[DFT-PBEsol] ZrHf3N4 (space group Pm-3m) (remark: without LO-TO splitting): maximum zone-center phonon frequency (no LO-TO splitting) = 524 cm^-1
[PET-OMAD-S (machine-learned potential)] Ta₂NbRu₃ (space group P4/mmm) (remark: without LO-TO splitting): maximum zone-center phonon frequency (no LO-TO splitting) = 202 cm^-1
[DFT-PBEsol] WC-type niobium nitride, -1% isotropic strain within the (112̄0) plane (remark: without LO-TO splitting): maximum zone-center phonon frequency (no LO-TO splitting) = 570 cm^-1
[PET-OMAD-S (machine-learned potential)] hexagonal close-packed rhenium (remark: without LO-TO splitting): maximum zone-center phonon frequency (no LO-TO splitting) = 147 cm^-1
[DFT-PBEsol] WRu2Al (space group Fm-3m) (remark: without LO-TO splitting): maximum zone-center phonon frequency (no LO-TO splitting) = 315 cm^-1
[PET-MAD-S 1.6 (machine-learned potential)] InPS4 (space group I-4) (remark: without LO-TO splitting): maximum zone-center phonon frequency (no LO-TO splitting) = 533 cm^-1
[DFT-PBEsol] cubic diamond (carbon), -1.6% isotropic strain within the (001) plane (remark: without LO-TO splitting): maximum zone-center phonon frequency (no LO-TO splitting) = 1351 cm^-1; vs measured: unstrained C (diamond, Fd-3m): highest zone-centre phonon = 1332 cm⁻¹ (single crystal, Raman)
[PET-OMAD-S (machine-learned potential)] rock-salt NbC (space group Fm-3m), +2.4% uniaxial strain along [110] (remark: without LO-TO splitting): maximum zone-center phonon frequency (no LO-TO splitting) = 532 cm^-1; vs measured: unstrained NbC (Fm-3m): zone-centre TO phonon = 17 THz (zone-centre optical mode, TO and LO not distinguished)
[DFT-PBEsol] elpasolite cesium silver antimony chloride, +1.2% isotropic strain within the (111) plane (remark: without LO-TO splitting): maximum zone-center phonon frequency (no LO-TO splitting) = 264 cm^-1; vs measured: unstrained Cs2AgSbCl6 (Fm-3m): highest zone-centre phonon = 288 cm⁻¹ (powder, Raman)
[DFT-r2SCAN] rock-salt zirconium carbide (space group Fm3̄m), P = 6 GPa (remark: without LO-TO splitting): maximum zone-center phonon frequency (no LO-TO splitting) = 427 cm^-1; vs measured: ZrC (Fm-3m) at ambient pressure: zone-centre TO phonon = 13 THz (zone-centre optical mode, TO and LO not distinguished)
[DFT-PBEsol] L21 ZrCu₂Al (remark: without LO-TO splitting): maximum zone-center phonon frequency (no LO-TO splitting) = 264 cm^-1
[DFT-PBEsol] TiGe₃ (space group I4/mmm) (remark: without LO-TO splitting): maximum zone-center phonon frequency (no LO-TO splitting) = 216 cm^-1